With r2SCAN, we obtain for anti-CdI2-type argentous oxide (-2% [11$\bar{2}$0] uniaxial strain) a volume per atom of 14.1 Å³ per atom. Measurements on unstrained Ag2O (Pn-3m) find a volume of 17.98 Å³/atom (diffraction).

Calculations on germanium(IV) nitride (No. 159) (biaxial ε$_∥$ = +2%, (10$\bar{1}$0) plane) with PBEsol yield a volume per atom of 12.8 Å³ per atom.